Computed values

Calculations on IrO2 in P42/mnm with RPBE (remark: doubtful: it includes the strain energy of another functional's geometry) yield a formation energy from the elements of -0.62 eV/atom. When IrO2 (P42/mnm) is measured, the formation enthalpy is -243 kJ/mol (298 K, Barin thermochemical tables).
With LDA, we obtain for D022 titanium trialuminide in I4/mmm (remark: doubtful: it includes the strain energy of another functional's geometry) a formation energy from the elements of -0.42 eV/atom. As measured, it has a formation enthalpy of -34 kcal/mol.
Calculations on lutetium(III) oxide in R$\bar{3}$c with MACE-MPA-0+D3(BJ) (machine-learned potential) yield a formation energy from the elements of -3.92 eV/atom. Measurements on Lu2O3 (C-type, Ia-3) find a formation enthalpy of -1878 kJ/mol.
Calculations on AlHfN2F in P-6m2 with PET-MAD-S 1.6 (machine-learned potential) yield a formation energy from the elements of -1.82 eV/atom.
Calculations on hafnium zirconate in Pban with PBE yield a formation energy from the elements of -3.45 eV/atom.
Calculations on InAl2GaO6 in R3 with PBE+D3(BJ) (remark: doubtful: it includes the strain energy of another functional's geometry) yield a formation energy from the elements of -2.36 eV/atom.
With PBE+D3, we obtain for a free-standing 2D crystal of Ga$_{2}$SeS in P3m1 (1 monolayer) a formation energy from the elements of -0.61 eV/atom.
With PET-OMat-S (machine-learned potential), we obtain for MgZn$_{2}$S$_{2}$Se in I$\bar{4}$m2 a formation energy from the elements of -0.97 eV/atom.
Calculations on V2TaNbO8 in Pmm2 with LDA (remark: doubtful: it includes the strain energy of another functional's geometry) yield a formation energy from the elements of -2.70 eV/atom.
Calculations on Sb$_{2}$NbAsO$_{10}$ in Amm2 with PBE yield a formation energy from the elements of -1.42 eV/atom.
Calculations on Mg$_{3}$Se$_{2}$S in Cmc2$_{1}$ with PBEsol yield a formation energy from the elements of -1.29 eV/atom.
With PBE+D3(BJ), we obtain for a sheet of BiSb3STe5 in Cm (1 layer) a formation energy from the elements of 0.07 eV/atom.
With PET-OMat-S+D3(BJ) (machine-learned potential), we obtain for a free-standing 2D crystal of MoSeTe in P6$_{3}$mc (1 monolayer) a formation energy from the elements of -0.34 eV/atom.
With r²SCAN, we obtain for Sc2CuAg in Fm-3m (remark: doubtful: it includes the strain energy of another functional's geometry) a formation energy from the elements of -0.27 eV/atom.
With PET-MAD-S 1.6 (machine-learned potential), we obtain for Pb2STe in Cm a formation energy from the elements of -0.59 eV/atom.
Calculations on Ge3Si2 in Cm with PBE (remark: doubtful: it includes the strain energy of another functional's geometry) yield a formation energy from the elements of 0.03 eV/atom.
With LDA, we obtain for a free-standing 2D crystal of GeSb$_{2}$Se$_{2}$Te$_{2}$ in R3m (1 monolayer) a formation energy from the elements of -0.11 eV/atom.
Calculations on rock-salt cadmium monoxide with LDA yield a formation energy from the elements of -1.38 eV/atom. Experimentally, it has a formation enthalpy of -258.2 kJ/mol (monteponite).
Calculations on PtNiGeSi in Pmc2$_{1}$ with PBEsol yield a formation energy from the elements of -0.52 eV/atom.
With PET-MAD-S 1.6 (machine-learned potential), we obtain for In$_{6}$P$_{2}$As$_{3}$Sb in Cm a formation energy from the elements of -0.33 eV/atom.
Calculations on TiWAgCu2 in I4mm with PBEsol yield a formation energy from the elements of 0.20 eV/atom.
Calculations on Sc$_{2}$In$_{2}$AlGaN$_{6}$ in Cm with MACE-MPA-0 (machine-learned potential) yield a formation energy from the elements of -0.84 eV/atom.
Calculations on SnGe$_{2}$ in Cm with PBE+D3(BJ) yield a formation energy from the elements of 0.05 eV/atom.
With rev-vdW-DF2, we obtain for a free-standing 2D crystal of Mn$_{2}$P$_{2}$S$_{3}$Te$_{3}$ in Cm (1 monolayer) a formation energy from the elements of -0.10 eV/atom.